Simulation summary

LDA predicts that Sc2Ti3Si4 in Pnma has a bulk modulus K of 138 GPa.
r²SCAN gives MgScReN4 in R3 a formation energy per atom of -0.91 eV per atom.
r²SCAN predicts that Hf3GaC2(0001) in P63/mmc has a surface energy σ of 2.14 J/m².
r²SCAN predicts that Y3RhSn2 in Pnma has a volume of 26.1 Å^3/atom.
r2SCAN+rVV10 gives Na5InC12(BH4)2 in P3m1 an elongation of the crystal's equilibrium form of 1 and a percentage of total facet area from the dominant form in the equilibrium morphology of 81 %.
the Bethe-Salpeter equation (on r2SCAN's bands, from HSE06's gap) gives cadmium(II) chloride (CdCl2) in P42/mnm (gap: HSE06) a first bright exciton energy (based on the HSE06 gap) of 3.99 eV.
r²SCAN predicts that Si2P2H7 in P-1 has a r2SCAN high-frequency relative permittivity of 3.18.
r²SCAN gives Ir2As3Te in P21 a ρ of 10.84 g/cm^3, a signed distance to the hull of all other phases (positive above) of 113 meV atom⁻¹, an E_coh per atom of 4.60 eV per atom and a density of states at the Fermi energy of 0.45 per eV per atom.
r²SCAN gives Na3Sr2Ca2In3O10 in C2/m a ρ of 5.08 g/cm^3, a signed distance to the hull of all other phases (positive above) of 27 meV atom⁻¹ and an E_coh per atom of 4.66 eV per atom.
r2SCAN+rVV10 gives SrLa2O4(0001) in R-3m a surface energy σ of 0.90 J/m².
r²SCAN gives Zr6In2C3Bi4 in C2/m a shear modulus μ of 33 GPa and a Young modulus of 86 GPa.
r²SCAN predicts that scandium monocarbide (ScC) in Pnma has a magnetic moment of 0.00 μ_B/atom.
r²SCAN gives TiNbN2 in P4/nmm a computed bandgap energy of 0.00 eV.
r2SCAN+rVV10 predicts that ordered Sn0.75Ge0.25Se(100) in Pm (against: TiO2) (remark: from the mean of two unlike faces) has a depth of the valence band maximum below the vacuum level in semilocal DFT of 4.69 eV and a semilocal electron affinity χ = E_vac − E_C of 3.92 eV.
r²SCAN gives zinc gallate spinel(100) an E_vac − E_VBM of 6.35 eV.
r²SCAN predicts that Fe6Co3Pd in P4/mmm (remark: the magnetic order is undecided) has a magnetic moment of 0.00 μ_B/atom.
r²SCAN gives Ti3W3C5N in P63mc a formation energy per atom of -0.75 eV per atom.
r²SCAN predicts that the (001) surface plane of magnesium indium oxide (MgIn2O4) in P4122 has a surface energy σ of 1.42 J/m².
HSE06 predicts that SrLaInS4 in Pnma has a computed minimum direct energy gap of 2.71 eV and a computed band gap including spin-orbit coupling of 2.68 eV.
HSE06 gives calcium strontium orthosilicate (SrCaSiO4) in P21/c a computed bandgap energy of 6.42 eV.
In experiments on Mn2GaC (P63/mmc), the ordered moment is 1.51 μB (film, 150 nm, for Mn, 300 K, neutron diffraction). r²SCAN predicts that Mn2GaC in R-3m has a highest magnetic moment on any atom of 2.36 Bohr magnetons, a spontaneous magnetization of 0.00 T, a magnitude of the spin polarisation P at the Fermi energy of 0.00 % and a magnetic energy difference ΔE = E_other − E_FM (lowest-energy other order) of -47 meV per magnetic atom.
r²SCAN gives Mg16Al13(100) in I-43m a surface energy σ of 0.79 J/m².
r2SCAN+rVV10 gives TeO2 in P212121 a magnetic moment of 0.00 μ_B/atom.
r2SCAN, against HSE06's band edges gives v(Na) in sodium niobium oxide (NaNbO3) in P212121 a donor CTL below the CB minimum of 2.69 eV, an acceptor energy level E_A measured from the top of the valence band of 1.00 eV and a deepest defect level measured from the nearest band edge of 1.00 eV.